ZnAl (P4/nmm), neutral Al on the Zn site (Al(Zn)), 32 atoms per supercell by r2SCAN meta-GGA → average outward displacement of the defect's nearest neighbors 0.012 angstrom, maximum change in position of a host atom 0.026 angstrom
(110) MoMn2Al surface (Fm-3m), 8.2 Å thin film by DFT (PBEsol) → WF 4.86 eV
(100) TlCuF3 surface (I4/mcm), 5.9 Å thin film by SevenNet-l3i5 (machine-learned potential) → E_surf 0.16 J m-2
TaV5C6 (C2/m), (010) surface, 4.4 Å film by r2SCAN+D3(BJ) → computed energy band gap 0.00 eV
ordered Li2RhAl0.5Ga0.5 (P-4m2) by DFT (PBEsol) → power reflection coefficient at 589 nm 68.37 %, refractive index at a wavelength of 589 nm 1.646, absorption index k at 193 nm 1.116
Y3ZnAl2 (P4/mmm), Ni atom occupying an Al lattice site (Ni(Al)), 1 in every 8 substituted by DFT (PBEsol) → substitution energy 0.56 eV
CaO (P63/mmc), (10-10) surface, 10.3 Å film by HISS → computed energy band gap 4.36 eV; vs measured: bulk CaO (rocksalt, Fm-3m): band gap 6.9 eV
PdCu2Ag6 (Immm) by N12 → cell volume per atom 15.7 Å³/atom
Sc2C (P-3m1), Ta atom occupying a Sc lattice site (Ta(Sc)), 1 in every 18 substituted by vdW-DF-cx (remark: doubtful: it includes the strain energy of another functional's geometry) → substitution energy 0.16 eV
Cd2SnPbAs2Sb2 (P1) by DFT-LDA (remark: doubtful: it includes the strain energy of another functional's geometry) → mixing energy relative to CdSnAsSb and CdPbAsSb in the Cc structure 0.302 meV/atom
(110) chalcopyrite Ga0.5Al0.5As surface, 14.0 Å thin film by HISS+SOC → electron affinity 4.14 eV
(010) Sr6GeN2 surface (C2/m), 10.5 Å thin film by r2SCAN meta-GGA → E_surf 0.45 J m-2
(110) chalcopyrite In0.5Ga0.5Sb surface, 13.4 Å thin film by HSE06 hybrid DFT → E_surf 0.48 J m-2
zinc blende GaN (F-43m) by r2SCAN meta-GGA → cell volume per atom 11.4 Å³/atom; vs measured: GaN (P63mc): volume 11.52 Å³/atom (diffraction)
CsKLiSb (P2_1/m) by r2SCAN meta-GGA → cell volume per atom 38.8 Å³/atom
Li2ZnGeS4 (Pc) by DFT-LDA → computed max. energy gap near E_F 2.603 eV, computed occupied-unoccupied gap 2.603 eV; vs measured: band gap 3.49 eV (β, monoclinic)
ordered GeS0.375Se0.625 (P1), neutral Ge-site vacancy (V(Ge)) (site 1 of 6), 32 atoms per supercell by r2SCAN+rVV10 → average outward displacement of the defect's nearest neighbors 0.028 angstrom, maximum change in position of a host atom 0.259 angstrom
GeCr2VSe6 (R3), Al atom occupying a Ge lattice site (Al(Ge)), 1 in every 4 substituted by HSE06 hybrid DFT (remark: doubtful: it includes the strain energy of another functional's geometry) → substitution energy -2.34 eV
TaAt4 (C2/m), I atom occupying an At lattice site (I(At)) (site 3 of 3), 1 in every 24 substituted by r2SCAN+D3(BJ) → cell parameter a 13.72 angstrom, lattice parameter b 7.893 angstrom, unit-cell parameter c 9.648 angstrom, average nearest-neighbor distance at the doped site 2.717 angstrom, volumetric strain based on volume per atom -0.149 %
Sc2CoGa (Fm-3m), neutral Sc on the Ga site (Sc(Ga)), 32 atoms per supercell by r2SCAN meta-GGA (remark: not the ground state; doubtful: the average over energy may be far from the value at the Fermi level itself, and can even change the other way) → density of electronic states g(E) within roughly 0.4 eV on either side of the Fermi level 0.576 states/eV per atom
(100) ordered La2S0.5Se2.5 surface (Immm), 6.5 Å thin film by DFT (PBEsol) → E_surf 0.91 J m-2
(100) Fe3PtNi3 surface (I4mm), 6.4 Å thin film by r2SCAN meta-GGA → mean distance to the closest neighbouring atom 2.422 angstrom, shortest interatomic distance d_min 2.329 angstrom
(11-20) AcScTeO6 surface (P312), 5.4 Å thin film by HSE06 hybrid DFT → electron affinity 3.55 eV
VSn2TaTe8 (P2/m) by rev-vdW-DF2 → computed energy band gap 0.00 eV